Calculated properties

With PBEsol, we obtain for Sc3FeO [Pm-3m, cubic] a C44 of 65.16 GPa, a maximum site-projected spin moment of 2.186 μ_B, a Poisson's ratio from the Hill-averaged bulk and shear moduli of 0.295, a longitudinal sound speed in the polycrystalline material of 6.328 km s⁻¹, a polycrystalline transverse sound velocity of 3.413 km s⁻¹ and a Debye temperature from elastic constants of 453.3 K. With DD-r2SCANH, we obtain for Mg3NSb [Pm-3m] a calculated energy gap of 1.51 eV. When Mg3NSb (Pm-3m) is measured, the smallest direct gap is 1.3 eV (film, 295 K, optical absorption onset).